1. cotunnite-type SnCl2, geometry: r2SCAN-rVV10: mBJ calculated band gap E_g 3.90 eV [lab value: band gap = 3.9 eV (300 K, diffuse reflectance)]